Q: What does SevenNet-0 (machine-learned potential) give for LiO<sub>4</sub>Ti<sub>3</sub> (Cmmm)?
A: The mean atomic volume is 9 Å^3/atom.

Task: estimate the DFT (PBE) result for an atomically thin sheet of GeSb<sub>2</sub>Te<sub>4</sub> (GST124).
Answer: average nearest-neighbor distance ⟨d<sub>NN</sub>⟩ 3.004 angstrom, thickness d from the bottommost to the topmost atom 10.86 angstrom, cell parameter a 4.287 angstrom and mean bond length between the Sb site and its 6 nearest neighbours 3.101 angstrom

Q: What does PBEsol+D3(BJ) give for BeHg<sub>3</sub>Mg<sub>3</sub>Se<sub>7</sub> (R3m)?
A: The mean atomic volume is 26 Å^3/atom.

Task: estimate the DFT-LDA result for Ge<sub>2</sub>I<sub>3</sub>S<sub>2</sub>Sb (Cmcm).
Answer: CBM effective mass 0.21 m_e

Task: estimate the DFT (PBE) result for BaSrTi<sub>2</sub>O<sub>6</sub> (BST50) (Fm-3m) (+0.5% [110] uniaxial strain).
Answer: CBM effective mass 0.60 m_e

Task: estimate the r2SCAN meta-GGA result for an atomically thin sheet of MoSeTe (-1.2% in-plane biaxial strain) (remark: doubtful).
Answer: EA 4.2 eV

Task: estimate the DFT (PBEsol) result for ordered In<sub>0.4</sub>Ga<sub>0.6</sub>As (R3m).
Answer: mean atomic volume 25 Å^3/atom

Q: What does DFT (PBEsol) give for ordered GaP<sub>0.5</sub>Sb<sub>0.5</sub> (P4/mmm) (lattice parameters set to In<sub>2</sub>PSb values)?
A: The average nearest-neighbor distance ⟨d<sub>NN</sub>⟩ is 2.881 angstrom and the mean bond length between the Ga site and its 6 nearest neighbours is 2.891 angstrom.

Task: estimate the r2SCAN meta-GGA result for SbSeTh (P4/nmm) (lattice parameters set to ThSbTe values).
Answer: DOS within ~0.2 eV of E<sub>F</sub> 0.504 states/eV per atom, G<sub>VRH</sub> 25.89 GPa, VRH Young's modulus 65.85 GPa, elastic stiffness constant C<sub>11</sub> 75.49 GPa, elastic stiffness constant C<sub>12</sub> 32.19 GPa and elastic stiffness constant C<sub>13</sub> 31.42 GPa

Task: estimate the DFT (PBE) result for AlCu<sub>2</sub>GaO<sub>4</sub> (P-3m1).
Answer: mean atomic volume 11 Å^3/atom

Q: What does DFT (PBE) give for BaCuF4 (Cmc21) (-1% uniaxial strain along [100])?
A: The DOS within ~0.4 eV of E<sub>F</sub> is 0.341 states/eV per atom.

Q: What does DFT-LDA give for cubic cesium lead fluoride (Pm-3m)?
A: The cell parameter a is 4.718 angstrom, the theoretical density is 6.281 g/cc and the average nearest-neighbor distance ⟨d<sub>NN</sub>⟩ is 2.554 angstrom.
When it is measured, a = 4.775 Å (diffraction) and the density is 6 g/cm³.

Task: estimate the DFT (PBE) result for Co<sub>5</sub>Pd (P-6m2) (biaxial ε<sub>∥</sub> = +2.4%, (11-20) plane).
Answer: cell parameter a 2.606 angstrom, lattice parameter c 12.60 angstrom, theoretical density 9.182 g/cc, average nearest-neighbor distance ⟨d<sub>NN</sub>⟩ 2.487 angstrom, shortest bond length from Pd to its first coordination sphere 2.526 angstrom and longest Pd–X distance (X = first-shell neighbor) 2.733 angstrom

Task: estimate the DFT (PBEsol) result for ordered In<sub>0.5</sub>Al<sub>0.5</sub>Bi (R3m) (biaxial ε<sub>∥</sub> = -0.8%, (0001) plane).
Answer: out-of-plane strain ε<sub>⊥</sub> for the (0001) orientation 0.548 %

Task: estimate the DFT (PBE) result for ordered ZrIn<sub>1.5</sub>Al<sub>1.5</sub> (P-4m2) (+3% [001] uniaxial strain).
Answer: mean atomic volume 20 Å^3/atom

Task: estimate the SCAN result for CrAlO2Cl2 (Pmm2) (-1.5% uniaxial strain along [010]).
Answer: net spin moment 0.5 μB/atom

Q: What does DFT (PBE) give for RuW<sub>3</sub> (Pm-3n)?
A: The heat of formation is 0.1 eV/atom.

Q: What does DFT (PBE) give for WSe<sub>3</sub> (tungsten triselenide) (Pm-3m)?
A: The bulk elastic modulus is 76 GPa.

Task: estimate the PET-MAD-S 1.6 (machine-learned potential) result for cubic indium nitride (biaxial ε<sub>∥</sub> = +2%, (111) plane).
Answer: mean atomic volume 16 Å^3/atom
As measured, unstrained InN (P63mc) has a volume of 15.39 Å³/atom (diffraction).

Q: What does DFT (PBE) give for AuGa<sub>2</sub>Pd (Fm-3m)?
A: The heat of formation is -0.3 eV/atom.

Task: estimate the PBE+D4 result for HgF<sub>2</sub> (mercuric fluoride) (P4<sub>2</sub>/mnm).
Answer: mean atomic volume 17 Å^3/atom
Measurements on HgF2 (Fm-3m) find a volume of 14.17 Å³/atom (diffraction).

Task: estimate the r2SCAN meta-GGA result for SnGe (F-43m).
Answer: mean atomic volume 29 Å^3/atom

Q: What does PBE+D3(BJ) give for YTaSe2Te2 (P-6m2)?
A: The DOS within ~0.2 eV of E<sub>F</sub> is 0.910 states/eV per atom.

Task: estimate the PBE+U result for KO<sub>4</sub>SiV (P6<sub>3</sub>).
Answer: cell parameter a 5.381 angstrom and lattice parameter c 9.261 angstrom